* tetragonal Nb₅Se₂ [I4/mmm, No. 139]: GFN1-xTB (tight binding) (remark: doubtful: it relaxed to a cell whose proportions differ from the given one's by over 8%) electronic DOS in a window of about ±0.4 eV centered on the Fermi energy 1.745 states/eV per atom
* H4Hg2N2BrCl [Pmm2]: r²SCAN+D3(BJ) elastic-constant Debye temperature T_D 171.9 K
* monoclinic Cs₂BaCd₂O₄ (010) [C2/m, No. 12], t_film = 5.9 Å: DFT-LDA electron affinity (EA) 1.87 eV
* monoclinic AlB₃N₂P₂ [Cm, No. 8], two-dimensional structure, thickness 1 layer: r²SCAN+D3(BJ) optical absorption of the free-standing film at λ = 589 nm 0.000 %, optical absorption of the free-standing film at λ = 193 nm 14.05 %
* orthorhombic MgVO₃ [Cmcm, No. 63]: N12-SX magnetic moment 0.20 μ_B/atom
* orthorhombic TiMoSi [Pnma, No. 62], rhenium on the molybdenum site, 1 out of 8: DFT (PBEsol) energy of substitution 0.08 eV
* Bi2Se2Te [R3m]: GW (G0W0 from PBEsol) calculated minimum direct energy gap 0.634 eV; vs measured: Bi2Se2Te (alloy, R-3m): band gap 0.25 eV (ARPES at 10-80 K)
* monoclinic In₃Al₃Se₂Te₄ [Cm, No. 8]: DFT-LDA (remark: doubtful: it includes the strain energy of another functional's geometry) formation enthalpy -0.36 eV atom⁻¹